Calculated properties

compound  space group  system  theory  result  experiment
orthorhombic Al₃GaN₃P  Amm2, no. 38  at 1.5 GPa  HSE  calculated band gap 0.4 eV  -
rhombohedral GeGa₂Te₄  R3̄m, no. 166  -  rVV10  density of states N(E) averaged over approximately EF ± 0.2 eV 0.433 states/eV per atom; elastic stiffness constant C11 55.84 GPa; elastic stiffness constant C12 41.94 GPa; elastic stiffness constant C13 24.42 GPa; elastic stiffness constant C33 36.88 GPa; elastic stiffness constant C44 -4.64 GPa  -
rhombohedral MgTe  R3m, no. 160  -  HSE  mean atomic volume 34 Å³ per atom  MgTe (P63mc): volume 32.42 Å³/atom (diffraction)
orthorhombic PdBe₂O₄  Cmmm, no. 65  -  SCAN+rVV10  ΔEf -1.5 eV/atom  -